Computed values

In experiments on MgTe (phase not stated), the band gap is 3.6 eV. At the HSE06@PBE level, cubic MgTe (Fm-3m) shows a theoretical band-gap energy of 1.1 eV. According to r2SCAN meta-GGA, cristobalite-type BO4P (+3% biaxial strain in the (100) plane) (remark: doubtful) has a smallest first-neighbour distance of phosphorus of 1.529 Å and a largest P–ligand distance in the first coordination shell of 1.533 Å. When GaP (F-43m) is measured, the volume is 20.24 Å³/atom (diffraction). At the PET-OMAD-S (machine-learned potential) level, zinc-blende GaP (F-43m) shows an average volume per atom of 20 Å3/atom. In experiments on unstrained C (diamond, Fd-3m), the electron mass is 0.386 m_e (single crystal, conductivity, time-resolved cyclotron resonance). At the GLLB-SC level, diamond (C) (-2% biaxial strain in the (001) plane) shows a conduction-band effective mass of 0.39 mₑ.